Calculated properties

Calculations on NaTiNSe (Pmmn) with DFT-r2SCAN yield a calculated band-gap energy of 0.07 eV. Calculations on MgTaFe₄ (F4̄3m) with DFT-r2SCAN yield a calculated band-gap energy of 0.00 eV. Experimentally, Ag2HgSnS4 (wurtzite-stannite, Pmn21) has a band gap of 1.32 eV. With DFT-HSE06, we obtain for Ag₂HgSnS₄ (I4̄) a calculated band-gap energy of 1.09 eV. Calculations on MgIBr (I4₁22) with DFT-r2SCAN yield a calculated band-gap energy of 3.77 eV. With DFT-r2SCAN, we obtain for Cs₂MnSe₂ (Ibam) a calculated band-gap energy of 2.54 eV. With r2SCAN+rVV10, we obtain for Na₂NiF₄ (Cm) a calculated band-gap energy of 3.18 eV. With DFT-r2SCAN, we obtain for RbLiSi₂O₅ (Cc) a calculated band-gap energy of 4.66 eV. Calculations on CuPd₂F₆ (P4₂/mnm) with DFT-r2SCAN yield a calculated band-gap energy of 0.44 eV. Calculations on Ca2MnRuO6 (P21/c) with DFT-r2SCAN yield a calculated band-gap energy of 0.00 eV. Calculations on Mg₂O(OH)₂ (P3̄m1) with DFT-HSE06 yield a calculated band-gap energy of 5.90 eV. With DFT-HSE06, we obtain for Sr₂Sn (Pnma) a calculated band-gap energy of 0.59 eV. Calculations on TlIBr (I4/mmm) with DFT-HSE06 yield a calculated band-gap energy of 2.33 eV. Calculations on RbTlTe (F4̄3m) with DFT-HSE06 yield a calculated band-gap energy of 1.72 eV. With TASK, we obtain for SrLaAlO₄ (I4mm) a calculated band-gap energy of 4.45 eV. In the lab, PbO2 (β, P42/mnm) shows an optical gap of 1.7 eV. With DFT-HSE06, we obtain for PbO₂ (Pnma) a calculated band-gap energy of 0.62 eV. With DFT-r2SCAN, we obtain for V₆NiSn (Pm3̄) a calculated band-gap energy of 0.00 eV. Calculations on Sr(OH)₂·2H₂O (Fmm2) with r2SCAN+rVV10 yield a calculated band-gap energy of 4.43 eV. With DFT-PBE, we obtain for CeScSi (I4/mmm) a calculated band-gap energy of 0.00 eV. With DFT-r2SCAN, we obtain for LiPbLuO₄ (Imma) a calculated band-gap energy of 1.42 eV. With PBE0, we obtain for Li2Be(CO3)2 (C2) a calculated band-gap energy of 8.26 eV. Calculations on RaAgSeF (Cmme) with DFT-HSE06 yield a calculated band-gap energy of 2.90 eV. Calculations on CaSO₄ (I4₁/a) with DD-r2SCANH yield a calculated band-gap energy of 10.50 eV. Calculations on LiLaS2 (Pmmn) with DFT-HSE06 yield a calculated band-gap energy of 2.21 eV. With DFT-r2SCAN, we obtain for BaP2O3N2 (Pmn21) a calculated band-gap energy of 5.27 eV. In experiments on CuAuSe4 (P21/m), the optical gap is 0.52 eV (roughly, at room temperature, by diffuse reflectance). Calculations on CuAuSe₄ (P2₁/m) with DFT-HSE06 yield a calculated band-gap energy of 0.48 eV. Calculations on GdCuO2 (R-3m) with DFT-PBE yield a calculated band-gap energy of 2.24 eV. With DFT-r2SCAN, we obtain for KTl₂AlF₆ (Fm3̄m) a calculated band-gap energy of 5.03 eV. With DFT-PBE, we obtain for ordered MnSe₀.₅S₀.₅ (R3̄m) a calculated band-gap energy of 0.58 eV. With DFT-HSE06, we obtain for Fr₄TlIBr₄ (R3m) a calculated band-gap energy of 4.55 eV. Calculations on Tl₂Pd₃S₄ (Fddd) with DFT-HSE06 yield a calculated band-gap energy of 1.45 eV. Calculations on PbPdF₄ (I4/mcm) with DFT-HSE06 yield a calculated band-gap energy of 3.18 eV. Calculations on NaN3 (R-3m) with r2SCAN+rVV10 yield a calculated band-gap energy of 4.41 eV.